crystal, symmetry, case, functional, remark, result, measured
ScBiSe2Te, -, "nanosheet, parallel bilayer, Te-on-Sc stacking", PBE+D3(BJ), -, calculated Eg 0.22 eV, -
In2PSb, P-4m2, -, HSE06 hybrid DFT, -, calculated Eg 0.28 eV, -
CuAu-ordered AlGaAs2, -, -, GGA-PBEsol, doubtful, effective mass of electrons 0.08 m₀, -
Sr2CuO2Br, R-3m, -, PBE+D3(BJ), doubtful, harmonic average of the effective mass of holes over crystal directions 7.468 m₀, -
HfSiO4, Cmmm, -, RPBE, doubtful: it includes the strain energy of another functional's geometry, heat of formation -2.59 eV atom⁻¹, "HfSiO4 (I41/amd): formation enthalpy -2050 kJ/mol (powder, 298 K, drop solution calorimetry)"
AgCu3Ni2Sn2, Pmm2, -, r2SCAN+rVV10, doubtful: it includes the strain energy of another functional's geometry, heat of formation 0.03 eV atom⁻¹, -
NbCr2RuCN, Pm, 2/2 superlattice, GGA-PBE, -, volume 11.2 Å³ per atom, -
InSe, -, "sheet, two layers, parallel, Se over Se", HSE06@PBE, -, calculated lowest direct bandgap 1.880 eV, -